DFT results

We ran DFT-PBEsol on the BaCaAu2As2(11-20) surface (space group #164) (4.5 Å thin film) and found that its surface energy per unit area is 0.85 J/m^2. We ran DD-RSH-CAM on CoS2Cl2 (space group C2/m) and found that its computed widest DOS gap near the Fermi level E_F is 2.023 eV and its computed ε(lowest unoccupied) − ε(highest occupied) is 2.023 eV. When TiTa2Ge6 (space group #21) is calculated with PET-OMAD-S (machine-learned potential), the atomic volume is 15.7 Å^3/atom. When TiTe (space group #187) is calculated with PET-OMat-S (machine-learned potential), the atomic volume is 21.4 Å^3/atom. Measurements on TiTe (P63/mmc) find a volume of 20.34 Å³/atom (diffraction).